First-principles data

Q: What does DFT (r2SCAN) give for Pt₃Cd₇ intermetallic (Imm2)?
A: The cell volume per atom is 22 Å^3/atom.

Task: estimate the hybrid DFT (HSE06) result for NaTiO(OH)₃ (R3̄).
Answer: formation enthalpy -1.9 eV atom⁻¹

Task: estimate the r2SCAN+U result for MnV₂(PO₄)₂ (P2₁/c).
Answer: bulk modulus B 95 GPa

Q: What does r2SCAN+rVV10 give for the cesium scandium zirconium nitride Cs₂ScZr₅N₈ (P3̄m1)?
A: The magnetic moment is 0.0 μB per atom.

Q: What does DFT (r2SCAN) give for CsBa2ReO6 (P21/c)?
A: The cell volume per atom is 18 Å^3/atom.

Task: estimate the DFT (r2SCAN) result for Ta₃Pd₄ intermetallic (P4/mmm).
Answer: magnetic moment 0.0 μB per atom

Q: What does r2SCAN+rVV10 give for the niobium tungsten molybdenum oxide Nb₂WMo₂O₁₄ (Cm)?
A: The magnetic moment is 0.0 μB per atom.

Task: estimate the r2SCAN+U result for the titanium vanadium molybdenum oxide TiV₂MoO₁₀ (P4).
Answer: formation enthalpy -2.4 eV atom⁻¹

Task: estimate the hybrid DFT (HSE06) result for GaAlN2 (I-42d).
Answer: computed lowest direct bandgap 4.23 eV and computed band-gap energy (incl. SOC) 4.23 eV

Task: estimate the r2SCAN+rVV10 result for orthorhombic CoSe₂ (Pnnm).
Answer: cell volume per atom 17 Å^3/atom
Experiment gives CoSe2 (Pa-3) a volume of 16.76 Å³/atom (diffraction).

Q: What does DFT (r2SCAN) give for MgZr₁₂Al₃ intermetallic (Im3̄m)?
A: The magnetic moment is 0.0 μB per atom.

Q: What does DFT (r2SCAN) give for the (0001) surface of nickel tin telluride NiSn₄Te₂ (P3̄m1) (no spin)?
A: The work function φ is 5.0 eV.

Task: estimate the r2SCAN+rVV10 result for the magnesium nickel oxide MgNiO₃ (P3̄1c).
Answer: cell volume per atom 9 Å^3/atom

Q: What does DFT (r2SCAN) give for the barium aluminum oxide BaAl₂O₄ (P6₃/mcm)?
A: The theoretical density is 4.18 g/cm3, the signed distance to the hull of all other phases (positive above) is 10 meV per atom and the E_coh is 6.26 eV atom⁻¹.
Experimentally, BaAl2O4 (P63) has a density of 3.99 g/cm³.

Q: What does DFT (r2SCAN) give for Li₃Ga₄SbTe₆ (R3)?
A: The shear modulus of elasticity is 17 GPa and the Young's modulus is 44 GPa.

Q: What does hybrid DFT (HSE06) give for CuGaSiTe4 (I222)?
A: The computed bandgap is 1.0 eV.

Q: What does DFT (r2SCAN) give for the (10-17) surface of CaHf(BO3)2 (R-3)?
A: The specific surface energy is 1.0 J/m^2.

Q: What does r2SCAN+rVV10 give for the (0001) surface of Li12Pt9Al26Si (P-3m1)?
A: The specific surface energy is 1.1 J/m^2.

Q: What does r2SCANh give for the thallium copper zinc sulfide TlCuZn₁₂S₁₄ (R3)?
A: The magnetic moment is 0.0 μB per atom.

Task: estimate the DFT (r2SCAN) result for LaAgOSe (P4/nmm).
Answer: bulk modulus B 74 GPa

Task: estimate the DFT (r2SCAN) result for the potassium manganese sulfide K₄Mn₁₅S₂₁ (C2/m).
Answer: formation enthalpy -1.1 eV atom⁻¹

Task: estimate the r2SCAN+U result for the calcium chromium oxide CaCrO₄ (I4₁/amd).
Answer: cell volume per atom 14 Å^3/atom
Measurements on CaCrO4 (I41/amd) find a volume of 13.89 Å³/atom (diffraction).

Q: What does r2SCAN+rVV10 give for the cadmium aluminum sulfide CdAl₂S₄ (I4̄2m)?
A: The theoretical density is 3.17 g/cm3, the signed distance to the hull of all other phases (positive above) is 25 meV per atom and the E_coh is 4.14 eV atom⁻¹.
As measured, CdAl2S4 (thiogallate, I-4) has a density of 3.06 g/cm³.

Task: estimate the r2SCAN+rVV10 result for the (011̄2) surface of Li₂PbTeO₆ (R3̄).
Answer: depth of the valence band maximum below the vacuum level in semilocal DFT 7.19 eV and EA (semi-local DFT) 5.60 eV

Task: estimate the DFT (r2SCAN) result for the scandium zirconium tungsten carbide ScZrW₃C₅ (P3m1).
Answer: cell volume per atom 11 Å^3/atom

Q: What does DFT (r2SCAN) give for the (0001) surface of Zr3Bi2N2 (R-3m) (remark: on (0001), nearest to Bi)?
A: The DFT-r2SCAN reaction barrier for H₂ dissociation starting from the free molecule and clean surface is 3.06 eV and the r2SCAN transition-state energy for H₂ dissociation is 3.06 eV.

Task: estimate the DFT (r2SCAN) result for the (101̄1) surface of Zr₄SiCN₄ (R3m).
Answer: specific surface energy 2.1 J/m^2

Task: estimate the DFT-PBEsol result for the (100) surface of Pt₆Al₃Ge₂Si (P2₁).
Answer: specific surface energy 1.1 J/m^2

Task: estimate the DFT (r2SCAN) result for AlV₄SiO₈ (F4̄3m).
Answer: bulk modulus B 211 GPa

Task: estimate the r2SCAN+rVV10 result for the barium platinum hydride Ba₂PtH₄ (I4/mmm).
Answer: theoretical density 6.60 g/cm3, signed distance to the hull of all other phases (positive above) 2 meV per atom and E_coh 3.55 eV atom⁻¹

Q: What does DFT (r2SCAN) give for the (01-15) surface of LaZr3C2N2 (R-3m)?
A: The work function φ is 1.9 eV.

Task: estimate the r2SCAN+U+rVV10 result for TiVO4(OH) (P-1).
Answer: formation enthalpy -2.4 eV atom⁻¹